Q: What does r2SCAN give for In3 La1 Lu2 (P4/mmm)?
A: The ΔHf is -0.55 eV per atom.

Q: What does revTPSS give for Ag1 Rh2 Zn3 (Cmmm) (remark: doubtful: it includes the strain energy of another functional's geometry)?
A: The ΔHf is -0.35 eV per atom.

Q: What does PET-MAD-S 1.6+D3(BJ) (machine-learned potential) give for Se2Br (C2/m)?
A: The ΔHf is -0.15 eV per atom.

Q: What does PET-OMat-S (machine-learned potential) give for La1 Ni1 Rh1 (Imma)?
A: The ΔHf is -0.54 eV per atom.

Task: estimate the vdW-DF2 result for příbramite (CuSbSe2) (Pnma) (remark: doubtful: it includes the strain energy of another functional's geometry).
Answer: ΔHf -0.15 eV per atom
Experimentally, it has a formation enthalpy of -98.49 kJ/mol (powder, 298 K, EMF).

Task: estimate the PET-OMat-S (machine-learned potential) result for ordered AlP₀.₇₅As₀.₂₅ (Pmm2).
Answer: ΔHf -0.59 eV per atom

Task: estimate the PET-OMAD-S (machine-learned potential) result for Ta2 V1 W1 (P4/mmm).
Answer: ΔHf -0.02 eV per atom

Q: What does r2SCAN give for Ga4 La1 Mg2 Ni4 Y1 (C2/m)?
A: The ΔHf is -0.50 eV per atom.

Q: What does r2SCAN give for BaRhZn2 (R3m)?
A: The ΔHf is -0.38 eV per atom.

Q: What does r2SCAN-L give for N2 Sc1 Ti2 (Immm) (remark: doubtful: it includes the strain energy of another functional's geometry)?
A: The ΔHf is -1.64 eV per atom.

Q: What does r2SCAN give for Al4 Fe1 Mn3 (P4/mmm) (remark: doubtful: it relaxed to a cell whose proportions differ from the given one's by over 8%)?
A: The ΔHf is -0.28 eV per atom.

Q: What does PBEsol give for ordered In₀.₂Al₀.₈N (I4̄)?
A: The ΔHf is -1.14 eV per atom.